{"formula": "Sc₂PbSnO₆", "sg": "P4/mmm, #123", "xc": "MACE-MPA-0 (machine-learned potential)", "remark": "without LO-TO splitting", "highest-frequency Γ mode without LO–TO splitting [cm^-1]": 660}
{"formula": "Ba₂TiSnO₆", "sg": "Amm2, #38", "case": "+2.4% uniaxial strain along [100], other dimensions held", "xc": "PBEsol", "remark": "without LO-TO splitting", "highest-frequency Γ mode without LO–TO splitting [cm^-1]": 652}
{"formula": "ScInN₂", "sg": "P4/mmm, #123", "case": "+3.6% uniaxial strain along [110]", "xc": "PBEsol", "remark": "without LO-TO splitting", "highest-frequency Γ mode without LO–TO splitting [cm^-1]": 522}
{"formula": "TiNiSi₄", "sg": "F222, #22", "xc": "PET-OMat-S (machine-learned potential)", "remark": "without LO-TO splitting", "highest-frequency Γ mode without LO–TO splitting [cm^-1]": 438}
{"formula": "Cs₂AgYCl₆", "sg": "Fm3̄m, #225", "xc": "PBEsol", "remark": "without LO-TO splitting", "highest-frequency Γ mode without LO–TO splitting [cm^-1]": 295}
{"formula": "LiMnBi₂", "sg": "P4/nmm, #129", "xc": "PET-OMat-S (machine-learned potential)", "remark": "not the ground state; without LO-TO splitting", "highest-frequency Γ mode without LO–TO splitting [cm^-1]": 195}
{"formula": "AgCo₂Ni", "sg": "Pmm2, #25", "xc": "PET-OMat-S (machine-learned potential)", "remark": "without LO-TO splitting", "highest-frequency Γ mode without LO–TO splitting [cm^-1]": 257}
{"formula": "CuCoNi", "sg": "I4mm, #107", "xc": "EAM (force field)", "remark": "without LO-TO splitting", "highest-frequency Γ mode without LO–TO splitting [cm^-1]": 270}
{"formula": "Al₂SbBr", "sg": "Cm, #8", "xc": "PBE+D3(BJ)", "remark": "without LO-TO splitting", "highest-frequency Γ mode without LO–TO splitting [cm^-1]": 383}
{"formula": "GaAl₄As₅", "sg": "R3m, #160", "xc": "PET-OMat-S (machine-learned potential)", "remark": "without LO-TO splitting", "highest-frequency Γ mode without LO–TO splitting [cm^-1]": 375}
{"formula": "HgZnTe₂", "sg": "P4̄m2, #115", "xc": "PET-OMat-S (machine-learned potential)", "remark": "without LO-TO splitting", "highest-frequency Γ mode without LO–TO splitting [cm^-1]": 159}
{"formula": "YNbO4", "sg": "I-4m2", "xc": "PBEsol", "remark": "without LO-TO splitting", "highest-frequency Γ mode without LO–TO splitting [cm^-1]": 688, "lab value": "YNbO4 (M fergusonite (monoclinic), C2/c): highest zone-centre phonon = 815 cm⁻¹ (powder, Raman-active modes only, Raman spectroscopy)"}
{"formula": "yttrium platinum antimonide", "sg": "F4̄3m, #216", "xc": "optB88-vdW", "remark": "without LO-TO splitting", "highest-frequency Γ mode without LO–TO splitting [cm^-1]": 175}
{"formula": "RuNiAl₂", "sg": "P4/mmm, #123", "case": "+1.5% shear strain between [100] and [001]", "xc": "PBEsol", "remark": "without LO-TO splitting", "highest-frequency Γ mode without LO–TO splitting [cm^-1]": 387}
{"formula": "MgZnO₂", "sg": "R3̄m, #166", "case": "-1.5% uniaxial strain along [0001]", "xc": "r2SCAN", "remark": "without LO-TO splitting", "highest-frequency Γ mode without LO–TO splitting [cm^-1]": 563}
{"formula": "B1 gadolinium(III) nitride", "case": "+0.5% biaxial strain in the (110) plane", "xc": "PET-OMat-S (machine-learned potential)", "remark": "without LO-TO splitting", "highest-frequency Γ mode without LO–TO splitting [cm^-1]": 76}
{"formula": "TiSiN₂O", "sg": "Cc, #9", "case": "+1% uniaxial strain along [001]", "xc": "SevenNet-0 (machine-learned potential)", "remark": "without LO-TO splitting", "highest-frequency Γ mode without LO–TO splitting [cm^-1]": 901}
{"formula": "NbW", "sg": "Cmmm", "case": "+1.5% uniaxial strain along [010]", "xc": "PET-OMat-S (machine-learned potential)", "remark": "without LO-TO splitting", "highest-frequency Γ mode without LO–TO splitting [cm^-1]": 217}
{"formula": "tellurium-I", "case": "+0.8% uniaxial strain along [11-20]", "xc": "PBE+D3(BJ)", "remark": "without LO-TO splitting", "highest-frequency Γ mode without LO–TO splitting [cm^-1]": 127, "lab value": "unstrained Te (trigonal, P3121): highest zone-centre phonon = 140 cm⁻¹ (300 K, Raman scattering)"}
{"formula": "w-boron monoarsenide", "case": "+2.4% biaxial strain in the (0001) plane, other dimensions held", "xc": "PBEsol", "remark": "without LO-TO splitting", "highest-frequency Γ mode without LO–TO splitting [cm^-1]": 681, "lab value": "unstrained BAs (zinc blende, F-43m): highest zone-centre phonon = 698 cm⁻¹ (single crystal, 294 K, Raman spectroscopy)"}
{"formula": "Pb2SnTiO6", "sg": "Fm-3m", "xc": "SevenNet-0 (machine-learned potential)", "remark": "without LO-TO splitting", "highest-frequency Γ mode without LO–TO splitting [cm^-1]": 766}
{"formula": "Sb2Te3", "sg": "R-3m", "case": "+2% biaxial strain in the (0001) plane, other dimensions held", "xc": "PET-OMat-S+D3(BJ) (machine-learned potential)", "remark": "without LO-TO splitting", "highest-frequency Γ mode without LO–TO splitting [cm^-1]": 158, "lab value": "unstrained Sb2Te3 (rhombohedral, R-3m): highest zone-centre phonon = 165 cm⁻¹ (Raman spectroscopy)"}
{"formula": "2H-tungsten(IV) selenide", "xc": "rVV10", "remark": "without LO-TO splitting", "highest-frequency Γ mode without LO–TO splitting [cm^-1]": 291, "lab value": "highest zone-centre phonon = 310 cm⁻¹ (resonant Raman scattering)"}
{"formula": "SnSiO₄", "sg": "Cmmm, #65", "xc": "PET-OMat-S (machine-learned potential)", "remark": "without LO-TO splitting", "highest-frequency Γ mode without LO–TO splitting [cm^-1]": 794}
{"formula": "CdZnSSe", "sg": "P3m1", "case": "-1.2% biaxial strain in the (0001) plane", "xc": "Stillinger-Weber (force field)", "remark": "without LO-TO splitting", "highest-frequency Γ mode without LO–TO splitting [cm^-1]": 430}
{"formula": "TiMoCoPt", "sg": "F-43m", "xc": "PBE", "remark": "not the ground state; without LO-TO splitting", "highest-frequency Γ mode without LO–TO splitting [cm^-1]": 227}
{"formula": "CsCl-type InY", "case": "on the lattice of MgY", "xc": "PBEsol", "remark": "without LO-TO splitting", "highest-frequency Γ mode without LO–TO splitting [cm^-1]": 123}
{"formula": "SrCd₂As₂", "sg": "P3̄m1, #164", "case": "on the lattice of SrCd2Sb2", "xc": "SevenNet-0 (machine-learned potential)", "remark": "without LO-TO splitting", "highest-frequency Γ mode without LO–TO splitting [cm^-1]": 134}
{"formula": "sodium hexachloroniobate(V)", "case": "ultrathin sheet, -3% biaxial strain in its plane", "xc": "PBEsol", "remark": "without LO-TO splitting", "highest-frequency Γ mode without LO–TO splitting [cm^-1]": 408}
{"formula": "calcium hydride bromide", "sg": "P4/nmm, #129", "case": "+2% biaxial strain in the (001) plane, other dimensions held", "xc": "SevenNet-l3i5+D3(BJ) (machine-learned potential)", "remark": "without LO-TO splitting", "highest-frequency Γ mode without LO–TO splitting [cm^-1]": 1153}
{"formula": "Ti₃AlN", "sg": "Pm3̄m, #221", "case": "+3% uniaxial strain along [110]", "xc": "SevenNet-l3i5 (machine-learned potential)", "remark": "without LO-TO splitting", "highest-frequency Γ mode without LO–TO splitting [cm^-1]": 514}
{"formula": "RuCoNiSi₆", "sg": "I4mm, #107", "xc": "MACE-MPA-0 (machine-learned potential)", "remark": "without LO-TO splitting", "highest-frequency Γ mode without LO–TO splitting [cm^-1]": 360}